PET-OMat-S (machine-learned potential) gives akimotoite (MgSiO3) (R-3) a VRH shear modulus G of 118.3 GPa, an E_VRH of 293.4 GPa, an elastic constant C11 of 416.7 GPa, an elastic constant C12 of 137.3 GPa, an elastic constant C13 of 68.13 GPa and an elastic constant C33 of 336.0 GPa. When it is measured, the shear modulus is 132 GPa (ilmenite structure, 298 K, isotropic average), the C11 is 472 GPa (ilmenite structure, 298 K), the C12 is 168 GPa (ilmenite structure, 298 K), the C13 is 78 GPa (single crystal, Brillouin spectroscopy at room conditions) and the C33 is 368 GPa (single crystal, Brillouin spectroscopy at room conditions). When MgSiO3 (phase not stated) is measured, the Young's modulus is 90 GPa (ceramic).